{"compound": "BaAgGaGe2", "space_group": "I-4m2", "method": "PET-MAD-S 1.6 (machine-learned potential)", "cell volume per atom [Å³/atom]": 22.8}
{"compound": "Ga2STe2", "space_group": "Imm2, No. 44", "method": "HSE06", "theoretical band gap [eV]": 2.39}
{"compound": "BaSrY2F10", "space_group": "C2/m, No. 12", "method": "r2SCAN", "remark": "doubtful: the cells may differ in a second way, such as a distortion that only some of them made, so their differences needn't come from the stated change", "energy relative to the composition-weighted average of SrYF5 and BaYF5 in their Immm forms [meV atom⁻¹]": -8.695}
{"compound": "Al3P2As", "space_group": "P3m1, No. 156", "system": "point defect Si_{As}, 1 in 4", "method": "PBEsol", "remark": "doubtful: the moment doesn't fit the electron count, so bands are partly filled on this k-mesh", "total magnetization of the cell [μB]": 0.554, "largest local magnetic moment (spin contribution) [μB]": 0.087}
{"compound": "Sc5Pd2As", "space_group": "Fmmm, No. 69", "method": "r2SCAN+SOC", "DOS within ~0.4 eV of E_F [states/eV per atom]": 0.815}
{"compound": "TiNbAl2", "space_group": "I-4m2", "method": "r2SCAN", "DOS within ~0.4 eV of E_F [states/eV per atom]": 0.605}
{"compound": "CrIrNi", "space_group": "P21/m", "method": "vdW-DF-cx", "DOS within ~0.2 eV of E_F [states/eV per atom]": 0.807}
{"compound": "CuSnSb", "space_group": "P3m1", "system": "neutral Sb vacancy, 27-atom cell, from the pure elements", "method": "r2SCAN", "defect formation energy [eV]": 1.22}
{"compound": "Ga2Al2BP5", "space_group": "Cm, No. 8", "method": "PET-OMat-S (machine-learned potential)", "bulk modulus B_0 [GPa]": 89}
{"compound": "BaAl4O7", "space_group": "P63/m, No. 176", "method": "r2SCAN", "m_e* [m₀]": 0.49}
{"compound": "In2Ga2P3Sb", "space_group": "P3m1, No. 156", "system": "point defect Si_{P} (site 1 of 3), 1 in 12", "method": "LDA", "theoretical HOMO-LUMO gap [eV]": 0.000}
{"compound": "Ti2TaNb3", "space_group": "P-1, No. 2", "system": "(010) face, 16.0 Å film", "method": "PBEsol", "DOS within ~0.2 eV of E_F [states/eV per atom]": 1.456}
{"compound": "rhombohedral CrCl3", "method": "mBEEF", "total magnetic moment per atom [μB/atom]": 0.75, "observed": "saturation moment per atom = 0.72 μB (in a saturating field, magnetometry)"}
{"compound": "VHf2Se2S4", "space_group": "C2/m, No. 12", "method": "rVV10", "DOS within ~0.4 eV of E_F [states/eV per atom]": 0.452, "spin polarisation in the vicinity of the Fermi level [%]": 79.87, "largest local magnetic moment (spin contribution) [μB]": 1.148, "energy relative to the composition-weighted average of VHf2Se6 and VHf2S6 in their P-31m forms [meV atom⁻¹]": 1.522}
{"compound": "BaSr3V2O8", "space_group": "Amm2", "method": "PET-OMat-S (machine-learned potential)", "aggregate shear-wave velocity V_S [km s⁻¹]": 3.316, "Debye temperature from elastic constants [K]": 452.0}
{"compound": "Zr2PtSi2", "space_group": "Immm", "system": "neutral Zr-on-Si antisite, 35-atom cell, from the pure elements", "method": "PET-OMat-S (machine-learned potential)", "defect formation energy [eV]": 3.39}